DFT results

We ran PET-MAD-S 1.6 (machine-learned potential) on KF [Fm-3m] (at 12 GPa) and found that its cell volume per atom is 15 Å³ per atom. As measured, KF (Fm-3m) at ambient pressure has a volume of 19.11 Å³/atom (diffraction). When Y2Mn2In [P4/mbm] is calculated with PBE, the largest local spin magnetic moment μ_spin is 3.020 μ_B. We ran PBE on GeSb2Se4 [I-4m2, tetragonal] and found that its formation energy per atom is -0.2 eV/atom. When Hf3N8Si3 [Imm2, orthorhombic] (at 16 GPa) is calculated with PBEsol, the me* is 0.81 mₑ. When CoRuSi4 [R-3m, rhombohedral] (at 20 GPa) is calculated with PBEsol, the lattice constant a is 3.625 angstrom, the c is 19.72 angstrom, the calculated density is 6.045 g/cm3, the average distance from each atom to its closest neighbor is 2.237 angstrom, the shortest center-to-vertex distance in the Si coordination polyhedron is 2.189 angstrom and the longest Si bond length in the first coordination shell is 2.648 angstrom. When AuCu3Sn4 [C2, monoclinic] (+1% biaxial strain in the (001) plane) is calculated with r2SCAN, the DOS within ~0.4 eV of EF is 0.313 states/eV per atom, the total energy per atom referenced to zero strain is 1.698 meV/atom and the average in-plane normal stress (+ tensile, − compressive) is 1.263 GPa. We ran PET-OMat-S (machine-learned potential) on CaMg2Sb2 [P-3m1] and found that its min. optical phonon freq. at Γ (imag. as negative) is 73.82 cm⁻¹. When FGdTe [Pnma, orthorhombic] is calculated with PBE+U, the cell volume per atom is 26 Å³ per atom. We ran SevenNet-l3i5 (machine-learned potential) on Na2KTlF6 [Fm-3m] and found that its cell volume per atom is 20 Å³ per atom. When Hf3O8Ti [Amm2, orthorhombic] is calculated with PBE, the calculated energy gap is 2.8 eV. When AlInN2 [P3m1, trigonal] (+1% biaxial strain in the (0001) plane) is calculated with LAK, the reciprocal of the direction-averaged inverse hole effective mass is 0.550 mₑ, the total energy per atom referenced to zero strain is 2.524 meV/atom and the average in-plane normal stress (+ tensile, − compressive) is 3.039 GPa. We ran r2SCAN on BiLa4Sb3 [Pm-3m, cubic] (-1.5% uniaxial strain along [001]) and found that its cell volume per atom is 35 Å³ per atom. When CSnTi2 [P63/mmc, hexagonal] (on the lattice of Hf2CSn) is calculated with PET-MAD-S 1.6 (machine-learned potential), the min. optical phonon freq. at Γ (imag. as negative) is 42.09 cm⁻¹. When a two-dimensional (2D) nanosheet of GeSSe7Si3 is calculated with PBE, the DOS within ~0.2 eV of EF is 0.130 states/eV per atom. When Pb2SnTiO6 [R3m] is calculated with PBE, the cell volume per atom is 13 Å³ per atom. We ran PBE on KHF2 [I4/mcm] (+1.2% biaxial strain in the (110) plane) and found that its cell volume per atom is 15 Å³ per atom. Experiment gives unstrained KHF2 (I4/mcm) a volume of 13.68 Å³/atom (diffraction). We ran rev-vdW-DF2 on Ge2SSe3Sn2 [Pm, monoclinic] (+2.4% uniaxial strain along [100]) and found that its total energy per atom referenced to zero strain is 0.805 meV/atom and its axial stress under uniaxial loading (tensile positive) is 0.469 GPa. When HfS2Se2Sn [P3m1, trigonal] is calculated with HSE06@PBE, the calculated Eg^dir is 2.120 eV. When Ru [Fm-3m, cubic] is calculated with AM05, the DOS within ~0.2 eV of EF is 1.025 states/eV per atom, the average electron speed at the Fermi level is 7.091 10⁵ m/s, the Voigt–Reuss–Hill shear modulus is 203.5 GPa, the VRH Young's modulus is 510.6 GPa, the C11 is 522.6 GPa and the C12 is 258.8 GPa. Experiment gives Ru (P63/mmc) a shear modulus of 172 GPa. Experiment gives Ru (hcp, P63/mmc) a Young's modulus of 432 GPa. We ran GFN1-xTB (tight binding) on wurtzite GaP [P63mc] and found that its Voigt–Reuss–Hill shear modulus is 39.14 GPa, its VRH Young's modulus is 98.77 GPa, its ΔE relative to Pa-3 is -162.0 meV/atom, its Hill-averaged Poisson ratio is 0.262, its Vickers hardness HV from an empirical formula is 5.910 GPa and its isotropic aggregate VP is 5.717 km s⁻¹. In the lab, GaP (F-43m) shows a shear modulus of 55.3 GPa (isotropic average of measured elastic constants), a microindentation hardness of 9.2 GPa (300 K) and a longitudinal speed of sound of 6.32 km/s (298 K). In the lab, GaP (zincblende, F-43m) shows a Young's modulus of 142.9 GPa (isotropic polycrystal average) and a Poisson's ratio of 0.307. We ran PBEsol on S5SbTa [I4mm, tetragonal] (remark: doubtful) and found that its cell volume per atom is 33 Å³ per atom. We ran LDA on GaLiTe2 [P4/mmm, tetragonal] (remark: doubtful: it includes the strain energy of another functional's geometry) and found that its formation energy per atom is -0.3 eV/atom. When Al2In3N5 [I-4m2, tetragonal] is calculated with MACE-MPA-0+D3(BJ) (machine-learned potential), the cell volume per atom is 13 Å³ per atom. We ran LDA on AlGaInO6Sc [R3, rhombohedral] (+1.5% uniaxial strain along [0001]) and found that its calculated energy gap is 2.7 eV. We ran PBE on GeSi3 [P2/m, monoclinic] (-1% uniaxial strain along [100]) and found that its min. optical phonon freq. at Γ (imag. as negative) is 75.42 cm⁻¹. We ran GFN1-xTB (tight binding) on Ge5Si [Imm2, orthorhombic] (+0.5% biaxial strain in the (001) plane) (remark: doubtful: the gap is so narrow that the bands may be inverted) and found that its reciprocal of the direction-averaged inverse hole effective mass is 0.053 mₑ. When BiClHg2 [R3m, rhombohedral] is calculated with PBE, the DOS within ~0.2 eV of EF is 0.202 states/eV per atom and the average electron speed at the Fermi level is 3.406 10⁵ m/s. We ran PET-MAD-S 1.6 (machine-learned potential) on Cd2AlIn3O8 [R-3m] and found that its cell volume per atom is 13 Å³ per atom. We ran PBE on MoN2W [P-3m1, trigonal] (+3% biaxial strain in the (0001) plane, other dimensions held) and found that its average distance from each atom to its closest neighbor is 2.220 angstrom, its shortest center-to-vertex distance in the Mo coordination polyhedron is 2.237 angstrom and its longest Mo bond length in the first coordination shell is 2.237 angstrom. When AlO3Sc perovskite is calculated with BLYP, the calculated Eg^dir is 4.732 eV. We ran PBEsol+D3(BJ)+SOC on Ga4SbAs3 [P-43m] (on the lattice of In4SbAs3) and found that its calculated energy gap is 0.0 eV. Experiment gives GaAs0.75Sb0.25 (alloy, F-43m) a band gap of 1.08 eV (film, 300 K, photoemission). When HfO4V [I-4m2, tetragonal] (started as I-4m2) is calculated with revTPSS, the net magnetic moment μ is 0.2 μB/atom.